{"compound": "diindium pentatelluride", "space_group": "I4/m", "method": "RPBE", "computed smallest direct gap [eV]": 1.270}
{"compound": "Cd6S3SeTe2", "space_group": "P3m1", "method": "HSEsol", "computed smallest direct gap [eV]": 0.810}
{"compound": "In2O2ClBr", "space_group": "Pmm2", "method": "PBE0@PBE", "computed smallest direct gap [eV]": 3.998}
{"compound": "bismuth selenide chloride", "space_group": "Pnma", "method": "PBE+D3(BJ)", "computed smallest direct gap [eV]": 1.711}
{"compound": "SnSSe", "space_group": "C2/m", "system": "-0.5% uniaxial strain along [010]", "method": "PBE0@PBE", "computed smallest direct gap [eV]": 2.384}
{"compound": "scandium orthotantalate", "space_group": "P-4m2", "method": "hybrid DFT (HSE06)", "computed smallest direct gap [eV]": 4.481}
{"compound": "Li4InVO6", "space_group": "Cm", "method": "GW (G0W0 from PBE)", "computed smallest direct gap [eV]": 5.144}
{"compound": "Sn2MgO3", "space_group": "P4/nmm", "method": "HSE06@PBE", "computed smallest direct gap [eV]": 2.546}
{"compound": "BiSi2NbO8", "space_group": "I-4m2", "system": "uniaxially strained by +0.75% along [001]", "method": "hybrid DFT (HSE06)", "computed smallest direct gap [eV]": 2.052}
{"compound": "BaSr2Ti3O9", "space_group": "P-3m1", "system": "+0.75% (0001) biaxial strain", "method": "hybrid DFT (HSE06)", "computed smallest direct gap [eV]": 3.413}
{"compound": "ZnAlPS", "space_group": "R3m", "system": "fixed ZnGaPS cell", "method": "HSE06@PBE", "computed smallest direct gap [eV]": 3.012}
{"compound": "GeZr2O6", "space_group": "Immm", "method": "PBE0@PBE", "computed smallest direct gap [eV]": 3.149}
{"compound": "Na6S2O8FCl", "space_group": "Fm-3m", "method": "hybrid DFT (HSE06)", "computed smallest direct gap [eV]": 6.688}
{"compound": "Ba2BiTaO6", "space_group": "Amm2", "method": "HSE06@PBE", "computed smallest direct gap [eV]": 1.416, "measured": "Ba2BiTaO6 (R-3): band gap = 3.2 eV (film, 40 nm, optical absorption)"}
{"compound": "GaAlAsSb", "space_group": "P3m1", "system": "+0.8% biaxial strain in the (0001) plane", "method": "DFT (LDA)", "computed smallest direct gap [eV]": 0.270}
{"compound": "GeSc2Se2Te2", "space_group": "Imm2", "method": "r2SCANh", "computed smallest direct gap [eV]": 0.996}
{"compound": "cristobalite-type aluminium orthophosphate", "space_group": "I-4", "system": "fixed AlAsO4 cell", "method": "DFT-PBEsol", "computed smallest direct gap [eV]": 5.598}
{"compound": "Na3LiAl4O8", "space_group": "C2", "method": "HSEsol", "computed smallest direct gap [eV]": 5.488}
{"compound": "AsB3O6", "space_group": "C2", "method": "HSE06@PBE", "computed smallest direct gap [eV]": 6.521}
{"compound": "Ag2TaNbO6", "space_group": "Amm2", "method": "HSE06@PBE", "computed smallest direct gap [eV]": 3.327}
{"compound": "ordered Al0.5Ga0.5As", "space_group": "P-4m2", "system": "fixed AlGaP2 cell", "method": "PBEsol+D3", "computed smallest direct gap [eV]": 1.403}
{"compound": "InGa3Al2P6", "space_group": "Pm", "system": "uniaxially strained by +1% along [010]", "method": "GW (G0W0 from PBE)", "computed smallest direct gap [eV]": 2.177}
{"compound": "Sn2GeSiO8", "space_group": "Cmmm", "system": "-1.5% (010) biaxial strain", "method": "PBE0@PBE", "computed smallest direct gap [eV]": 4.450}
{"compound": "Sc5AlN6", "space_group": "C2/m", "method": "DFT (r2SCAN)", "computed smallest direct gap [eV]": 0.810}
{"compound": "potassium metaniobate", "space_group": "Amm2", "system": "uniaxially strained by -2% along [100]", "method": "GW (G0W0 from LDA)", "computed smallest direct gap [eV]": 5.018}
{"compound": "CdSnO2", "space_group": "P4mm", "system": "fixed MgSnO2 cell", "method": "PBE+D3(BJ)", "computed smallest direct gap [eV]": 0.936}
{"compound": "Ba8NBi4F", "space_group": "C2/m", "system": "-0.5% uniaxial strain along [001]", "method": "DFT (LDA)", "computed smallest direct gap [eV]": 0.260}
{"compound": "Li8SiGeO8", "space_group": "Amm2", "method": "PBE+D3", "computed smallest direct gap [eV]": 4.445}
{"compound": "HfSn3O8", "space_group": "Pmmm", "system": "+4.5% (010) biaxial strain", "method": "HSE06@PBE", "computed smallest direct gap [eV]": 2.583}
{"compound": "Rb2HgF4", "space_group": "I4/mmm", "system": "P = 2 GPa", "method": "LDA (VWN)", "computed smallest direct gap [eV]": 3.282}
{"compound": "Ga3P2As", "space_group": "P3m1", "method": "DFT (r2SCAN)", "computed smallest direct gap [eV]": 1.715}
{"compound": "CuZn2ScSe4", "space_group": "I-42m", "system": "-2% (001) biaxial strain", "method": "optB86b-vdW", "computed smallest direct gap [eV]": 1.589}